First-principles data

monoclinic C11H17N3O3 (space group Pc) | r2SCAN+rVV10 | mean atomic volume: 7.9 Å³ per atom
tetragonal Ag2AuSnS4 (space group I-42m) | DFT-r2SCAN | mean atomic volume: 23.6 Å³ per atom
rhombohedral La2FeRu3 (space group R-3m) | DFT-r2SCAN | mean atomic volume: 18.6 Å³ per atom
monoclinic Sc3BiPO (space group P2_1/m) | DFT-r2SCAN | mean atomic volume: 21.3 Å³ per atom
monoclinic Ba2PbAsP (space group P2_1/m) | r2SCAN+rVV10 | mean atomic volume: 36.4 Å³ per atom
orthorhombic C2H8I3NSn (space group Pna2_1) | r2SCAN+rVV10 | mean atomic volume: 16.9 Å³ per atom [measured: volume 17.76 Å³/atom (diffraction)]
orthorhombic C5H6OS2 (space group Pna2_1) | r2SCAN+rVV10 | mean atomic volume: 10.7 Å³ per atom
monoclinic K2CdSeS (space group P2_1/m) | r2SCAN+rVV10 | mean atomic volume: 30.1 Å³ per atom
orthorhombic Cs2RbTiBr6 (space group Pmmn) | r2SCAN+U+rVV10 | mean atomic volume: 38.6 Å³ per atom
monoclinic C10H11BrClNO3 (space group P2_1) | r2SCAN+rVV10 | mean atomic volume: 9.9 Å³ per atom
Ca3SnBr8 (space group R-3m) | r2SCAN+rVV10 | mean atomic volume: 32.7 Å³ per atom
trigonal Rb2CoBeH6 (space group P-3m1) | DFT-r2SCAN | mean atomic volume: 12.7 Å³ per atom
monoclinic Na3Tm2YO6 (space group C2/m) | DFT-r2SCAN | mean atomic volume: 13.4 Å³ per atom
tetragonal V3W4Cr (space group P4/mmm) | DFT-r2SCAN | mean atomic volume: 14.2 Å³ per atom
orthorhombic K2NiCl3F (space group Immm) | r2SCAN+U | mean atomic volume: 22.4 Å³ per atom
monoclinic Ba4InSn (space group C2/c) | DFT-r2SCAN | mean atomic volume: 49.7 Å³ per atom
C10H8Cl4N2Re (space group Pc) | r2SCAN+rVV10 | mean atomic volume: 12.8 Å³ per atom
tetragonal MnPtO4 (space group I4_1md) | r2SCAN+U | mean atomic volume: 10.1 Å³ per atom
Na2CaWF8 (space group Pmmm) | r2SCAN+U | mean atomic volume: 12.5 Å³ per atom
rhombohedral Y4Zn3In (space group R-3m) | DFT-r2SCAN | mean atomic volume: 23.7 Å³ per atom
CaCu5-type NdPt5 | DFT-r2SCAN | mean atomic volume: 18.4 Å³ per atom [measured: volume 18.12 Å³/atom (diffraction)]
orthorhombic CaFeZr2N4 (space group Cmcm) | DFT-r2SCAN | mean atomic volume: 12.6 Å³ per atom
tetragonal CrGeIrO6 (space group P4_2nm) | r2SCAN+U | mean atomic volume: 9.9 Å³ per atom
orthorhombic V3Fe5 (space group Cmmm) | DFT-r2SCAN | mean atomic volume: 12.3 Å³ per atom
hexagonal Zr3Ti2Sn3 (space group P6_3/mcm) | DFT-r2SCAN | mean atomic volume: 21.0 Å³ per atom
triclinic C18H20O4 (space group P-1) | r2SCAN+rVV10 | mean atomic volume: 8.3 Å³ per atom [measured: volume 9.01 Å³/atom (293 K, diffraction)]
tetragonal NiCuAs (space group P4/nmm) | DFT-r2SCAN | mean atomic volume: 13.3 Å³ per atom
tetragonal Ti5TaCo4 (space group P4/mmm) | DFT-r2SCAN | mean atomic volume: 14.2 Å³ per atom
monoclinic Ag4PbCl6 (space group Cm) | r2SCAN+rVV10 | mean atomic volume: 23.2 Å³ per atom
C6H4Cl2CuN2 (space group P21/c) | r2SCAN+rVV10 | mean atomic volume: 13.1 Å³ per atom [measured: volume 13.67 Å³/atom (298 K, diffraction)]
Mo2NiP3 (space group C2/m) | DFT-r2SCAN | mean atomic volume: 14.0 Å³ per atom
triclinic C22H32CuF2N4O6 (space group P-1) | r2SCAN+rVV10 | mean atomic volume: 8.3 Å³ per atom